crystal  symmetry  case  expt.  theory  remark  result
BaSrO2  P4/mmm  -  -  revPBE  -  volume 20.4 Å^3/atom
(010) monoclinic TaNbO5 surface  Cm, no. 8  7.7 Å thick  -  PBE0@PBE  -  calculated Eg^dir 5.720 eV
(11-20) trigonal Si3Ge2Sn surface  P3m1, no. 156  hydrogen-terminated film, 8.1 Å thick  -  PBEsol  -  slab thickness between the outermost non-H nuclei 6.356 Å; smallest separation between two non-hydrogen atoms 2.348 Å
hexagonal PtAs  P63/mmc, no. 194  -  -  PBEsol  -  enthalpy of formation -0.26 eV atom⁻¹
monoclinic Ni2GeSi  P21, no. 4  -  -  LDA  doubtful: it includes the strain energy of another functional's geometry  enthalpy of formation -0.32 eV atom⁻¹
trigonal MgCd2S2Se  P3m1, no. 156  point defect P_S (site 4 of 4), with 25% phosphorus  -  PBE  -  a-axis length 4.164 Å; c-axis length 20.97 Å; mean distance between the dopant and its 4 nearest neighbours 2.592 Å; relative change in mean atomic volume -0.051 %
hexagonal TaNb3N4  P-6m2, no. 187  point defect C_N (next to 3 Nb and 3 Ta), 1 of 16 replaced  -  PBEsol  -  N(E) within ~0.4 eV of EF 0.234 states/eV per atom
cubic Mo6PtAl  Pm-3, no. 200  -  -  LAK  -  N(E) within ~0.4 eV of EF 0.618 states/eV per atom
monoclinic Zr2Se3S  Cm, no. 8  isolated sheet, 2 ML  -  PBE+D3(BJ)  -  me* 0.38 m₀
cubic MnPtSb  F-43m, no. 216  point defect Zn_Pt, with 25% zinc  -  PBEsol  -  N(E) within ~0.4 eV of EF 0.336 states/eV per atom; spin polarisation of the electronic states near the Fermi level 10.46 %; net magnetic moment of the simulation cell (spin only) 17.83 μB; maximum local spin moment 3.986 μB
rhombohedral magnesium silicon nitride  R3m, no. 160  -  MgSiN2 (Pna21): shear modulus = 113 GPa (powder), Young's modulus = 281 GPa (powder)  PET-OMat-S+D3(BJ) (machine-learned potential)  -  Hill shear modulus 86.52 GPa; E_Hill 219.6 GPa
monoclinic CdHgTe2  Cm, no. 8  neutral point defect V_Te (site 6 of 6), 36-atom cell, chemical potentials of the pure elements  -  r2SCAN  -  defect formation energy 1.69 eV
TiAl2  -  (010) film, about 12 Å thick, with Ru for the outermost Al  -  PBE  -  work function φ 4.42 eV
t-zirconia  -  -  ZrO2 (phase not stated): formation enthalpy = -1100 kJ/mol, or -3.7 eV/atom (293 K)  PBE  doubtful: it includes the strain energy of another functional's geometry  enthalpy of formation -3.37 eV atom⁻¹
rhombohedral ZrRuN2  R-3m, no. 166  -  -  PET-OMat-S+D3(BJ) (machine-learned potential)  -  enthalpy of formation -0.90 eV atom⁻¹
RhPtNiAl3  C2  -  -  PBEsol  -  N(E) within ~0.4 eV of EF 0.448 states/eV per atom